First-principles data

Task: estimate the RPBE result for KGaSSe [P3m1].
Answer: density of states N(E) averaged over approximately E$_{F}$ ± 0.2 eV 0.720 states/eV per atom

Q: What does WC give for CdZnTe$_{2}$ [P3m1]?
A: The volume is 31 Å3/atom.

When LiVO3 (C2/c) is measured, the band gap is 3.1 eV (powder, 295 K, diffuse reflectance).
Task: estimate the PBE result for LiVO$_{3}$ [R$\bar{3}$].
Answer: calculated E$_{g}$ (direct) 2.607 eV

Q: What does PBE give for Li3N [P6/mmm] (+2% biaxial strain in the (0001) plane, other dimensions held) (remark: without LO-TO splitting)?
A: The maximum zone-center phonon frequency (no LO-TO splitting) is 669 cm-1.

When TiF4 (Pnma) is measured, the density is 2.8 g/cm³ (298 K).
Q: What does PBE+D3(BJ) give for TiF$_{4}$ [I4/mmm]?
A: The density is 3.177 g cm⁻³, the mean NN distance is 1.854 angstrom, the cell parameter a is 3.913 angstrom and the avg. NN distance at the Ti site (6 neighbors) is 1.900 angstrom.

Q: What does PET-MAD-S 1.6 (machine-learned potential) give for PbZnTe$_{2}$ [I4/mcm]?
A: The lowest optical phonon frequency at Γ (imaginary shown as negative) is -55.18 cm-1.

Task: estimate the LDA result for BaSrOS [P4/mmm].
Answer: volume 24 Å3/atom

Q: What does r²SCAN give for SnC [R3m]?
A: The calculated E$_{g}$ is 0.9 eV.